Computed values

1. cuprous chromite [R-3m, #166]: DFT (LDA) calculated direct gap E<sub>g</sub>^dir 1.00 eV; vs experiment: smallest direct gap 3.24 eV (powder, 295 K, diffuse reflectance)
2. mercury indium sulfide thiospinel, at the r²SCAN equilibrium geometry: evGW0 calculated direct gap E<sub>g</sub>^dir 1.83 eV; vs experiment: smallest direct gap 1.75 eV (optical reflection)
3. tetragonal silver gallium sulfide: PBE0 calculated direct gap E<sub>g</sub>^dir 2.91 eV; vs experiment: band gap 2.7 eV (chalcopyrite, 298 K)
4. Ag<sub>5</sub>SbS<sub>4</sub> [Cmc2<sub>1</sub>, #36], at the r²SCAN equilibrium geometry: mTASK calculated direct gap E<sub>g</sub>^dir 1.59 eV; vs experiment: band gap 1.6 eV (stephanite)
5. fangite (Tl<sub>3</sub>AsS<sub>4</sub>), based on the r²SCAN-rVV10 crystal structure: B3LYP (remark: it relaxed far from the starting structure) calculated direct gap E<sub>g</sub>^dir 2.65 eV; vs experiment: band gap 1.8 eV
6. Ba<sub>6</sub>Al<sub>4</sub>B<sub>14</sub>O<sub>33</sub> [P-1, #2], at the r²SCAN equilibrium geometry: HLE17 calculated direct gap E<sub>g</sub>^dir 6.22 eV
7. orthorhombic Ba2SiO4 [Pnma], on the r2SCAN structure: G₀W₀@r2SCAN calculated direct gap E<sub>g</sub>^dir 7.44 eV
8. CsGdZnTe3 [Cmcm]: vdW-DF3-opt2 calculated direct gap E<sub>g</sub>^dir 0.90 eV; vs experiment: band gap 2.13 eV (single crystal, single-crystal optical absorption)
9. orthorhombic CsPbBr3 [Pnma], on the r2SCAN+rVV10 structure: G₀W₀@HSE06 calculated direct gap E<sub>g</sub>^dir 3.79 eV
10. lithium gadolinium fluoride [I4<sub>1</sub>/a, #88]: HSE06+D3 calculated direct gap E<sub>g</sub>^dir 10.13 eV
11. copper cobalt tin sulfide [I-42m, #121]: OFR2 calculated direct gap E<sub>g</sub>^dir 0.45 eV
12. orthorhombic zinc germanium nitride: vdW-DF3-opt2 calculated direct gap E<sub>g</sub>^dir 1.76 eV; vs experiment: band gap 3.3 eV (approximate value)
13. ZnLi<sub>2</sub>Ge [F-43m, #216]: DFT-r2SCAN calculated direct gap E<sub>g</sub>^dir 0.95 eV
14. erbium chloride [C2/m, #12]: HSEsol (remark: 4f levels left out) calculated direct gap E<sub>g</sub>^dir 6.52 eV
15. gadolinium cuprate [I4/mmm, #139]: B3LYP calculated direct gap E<sub>g</sub>^dir 2.96 eV
16. In<sub>2</sub>Li<sub>2</sub>SiSe<sub>6</sub> [Cc, #9], based on the r²SCAN-rVV10 crystal structure: QSGW with the vertex calculated direct gap E<sub>g</sub>^dir 3.23 eV; vs experiment: band gap 2.54 eV (powder)